{"formula": "(001)-oriented orthorhombic Zr3NbN3 surface", "sg": "Cmcm", "case": "9.2 Å film", "xc": "HSE06", "remark": "doubtful: it includes the strain energy of another functional's geometry", "surface energy [J/m²]": 1.66}
{"formula": "tetragonal Ti2Mo2N3", "sg": "I4/mmm", "xc": "r²SCAN", "density of states within about 0.4 eV of the Fermi level [states/eV per atom]": 0.400}
{"formula": "VNi3Se4", "sg": "P-43m", "case": "Cr substituting for V, 1 in 4", "xc": "r²SCAN", "lattice constant a [Å]": 5.408, "mean distance from the doped site to its 4 nearest neighbours [Å]": 2.319}
{"formula": "MgO", "xc": "DD-RSH-CAM", "calculated widest gap near the Fermi level [eV]": 8.573, "calculated gap between filled and empty levels [eV]": 8.573, "measured": "band gap = 7.8 eV (magnesia)"}
{"formula": "(100)-oriented monoclinic LiBaGaP2 surface", "sg": "C2/m", "case": "10.8 Å film", "xc": "vdW-DF-C09", "electron affinity [eV]": 2.48}
{"formula": "Y2CuGa", "case": "(110) slab, about 7 Å thick, with Au for the outermost Ga", "xc": "HSE06", "calculated band gap [eV]": 0.00}
{"formula": "orthorhombic Tl2O2ClBr", "sg": "Pmm2", "case": "2D form, 2 layers", "xc": "rVV10", "mean electron effective mass [electron masses]": 0.24}
{"formula": "Ba2Ca3Ag2", "sg": "C2/m", "case": "(110) surface, 12.6 Å film", "xc": "r²SCAN", "surface energy [J/m²]": 0.52}
{"formula": "tetragonal Sr2ZnGa4Al3", "sg": "P-4m2", "case": "neutral antisite Al on the Ga sublattice (Al_Ga) (site 1 of 3), 30-atom cell", "xc": "HSE12s", "density of states within about 0.4 eV of the Fermi level [states/eV per atom]": 0.207}
{"formula": "tetragonal NbMnRh6", "sg": "P4/mmm", "case": "neutral Rh vacancy defect (Vac_Rh) (site 2 of 2), 32-atom cell", "xc": "r2SCAN+rVV10", "density of states within about 0.4 eV of the Fermi level [states/eV per atom]": 0.906, "spin polarisation near the Fermi level [%]": 9.85, "net spin moment of the cell [μB]": 15.24, "largest spin moment on one atom [μB]": 4.016}
{"formula": "VMo3", "sg": "Immm", "case": "(010) surface, 6.5 Å film", "xc": "HSE12s", "calculated band gap [eV]": 0.00}
{"formula": "wurtzite-derived Mg2PN3", "case": "P-site Co (Co_P), 12.5% Co", "xc": "r²SCAN", "remark": "doubtful", "calculated widest gap near the Fermi level [eV]": 2.468, "measured": "undoped Mg2PN3 (Cmc21): optical gap = 5.0 eV (at an unstated temperature, by diffuse reflectance spectroscopy)"}
{"formula": "(010)-oriented monoclinic CdZnS2 surface", "sg": "Cm", "case": "7.9 Å film", "xc": "HISS", "calculated band gap [eV]": 3.48}
{"formula": "(100)-oriented orthorhombic Y3InS surface", "sg": "Cmcm", "case": "3.9 Å film", "xc": "PBEsol", "density of states within about 0.2 eV of the Fermi level [states/eV per atom]": 1.124}
{"formula": "orthorhombic La3Ga4", "sg": "Immm", "xc": "r²SCAN", "formation energy [eV per atom]": -0.75}
{"formula": "orthorhombic Ti5MnIr6", "sg": "Immm", "xc": "PBEsol+DMFT", "largest lasting moment of a d shell in the paramagnet [μB]": 3.183, "largest instantaneous moment of a d shell [μB]": 3.437}
{"formula": "Ba2Au5Ag5", "sg": "Pmmm", "case": "neutral Ag vacancy (next to 3 Ag and 5 Au), 24-atom cell, from the pure elements", "xc": "HSE06", "remark": "doubtful: it includes the strain energy of another functional's geometry", "formation energy [eV]": 0.67}
{"formula": "orthorhombic Ag2BiSbSe4", "sg": "Imma", "case": "Se-site Te (Te_Se) (next to 3 Ag, 1 Bi and 2 Sb), 1 in 16", "xc": "HSE06", "remark": "doubtful: it includes the strain energy of another functional's geometry", "substitution energy [eV]": 0.27}
{"formula": "orthorhombic RhCo5Ni2", "sg": "Pmmn", "case": "neutral Ni vacancy defect (Vac_Ni), 32-atom cell, from the pure elements", "xc": "r²SCAN", "formation energy [eV]": 1.73}
{"formula": "orthorhombic Mo2CrIr5", "sg": "Amm2", "case": "neutral C interstitial defect (C_i), 32-atom cell, from the pure elements", "xc": "HSE06", "remark": "doubtful: it includes the strain energy of another functional's geometry", "formation energy [eV]": 1.41}
{"formula": "orthorhombic MgAg14Al", "sg": "Amm2", "case": "neutral Ag vacancy defect (Vac_Ag) (site 2 of 7), 32-atom cell", "xc": "PBEsol", "remark": "doubtful", "density of states within about 0.4 eV of the Fermi level [states/eV per atom]": 0.315}
{"formula": "rhombohedral SnGe5Si8", "sg": "R3m", "case": "neutral Si vacancy defect (Vac_Si) (site 8 of 8), 42-atom cell", "xc": "PBEsol", "remark": "doubtful: a label or description may not fit the structure that was computed", "density of states within about 0.4 eV of the Fermi level [states/eV per atom]": 0.148}
{"formula": "(100)-oriented orthorhombic SrMgGe surface", "sg": "Pnma", "case": "11.6 Å film", "xc": "r²SCAN", "mean distance to the nearest neighbour [Å]": 2.879, "distance between the film's outermost nuclei [Å]": 10.82, "shortest distance between two atoms [Å]": 2.594}
{"formula": "Zr4CN3", "sg": "P4/mmm", "case": "(110) surface, 9.2 Å film", "xc": "rVV10", "work function [eV]": 2.70}